Simulation summary

## Ti2CrPt9 (P4/mmm), -3% biaxial strain in the (110) plane
DFT-PBEsol results
net magnetization: 0.27 Bohr magnetons per atom

## Mg₂GdCu (No. 139), on the lattice of Mg2GdAg
DFT-r2SCAN results
net magnetization: 0.00 Bohr magnetons per atom

## FeCo₄Ga₅ (No. 123)
OFR2 results
net magnetization: 0.19 Bohr magnetons per atom

## AsNi₂GaO₆ (No. 146), on the lattice of SbNi2GaO6
DFT-PBEsol results
net magnetization: 0.00 Bohr magnetons per atom

## TiNb2Mn3 (P4/mmm), +3.6% uniaxial strain along [001]
DFT-r2SCAN results
net magnetization: 0.11 Bohr magnetons per atom

## Ag3VF7 (Cm), on the lattice of Ag3MnF7
DFT-PBEsol results
net magnetization: 0.09 Bohr magnetons per atom

## LaMn₇O₁₂ (No. 204), at 8 GPa
DFT-r2SCAN results
net magnetization: 1.40 Bohr magnetons per atom
expt.: LaMn7O12 (C2/m): net moment 0.2 μB/atom (a remanent moment, at a low temperature, by magnetisation measurements, on a polycrystal)

## VOF₂ (No. 44), spins parallel
HSE06+D3(BJ) results
net magnetization: 0.25 Bohr magnetons per atom

## LuMoO₄ (No. 141)
DFT-r2SCAN results
net magnetization: 0.17 Bohr magnetons per atom

## CoRhPtNi (No. 47)
DFT-r2SCAN results
net magnetization: 1.11 Bohr magnetons per atom

## LiMgPdSn-type MnFeCoGa
DFT-PBEsol results
net magnetization: 0.76 Bohr magnetons per atom
expt.: saturation moment per atom 0.8 μB (5 K, SQUID magnetometry)

## MnPd2In (Fm-3m), +3% biaxial strain in the (001) plane, other dimensions held
SCAN+rVV10 results
net magnetization: 1.11 Bohr magnetons per atom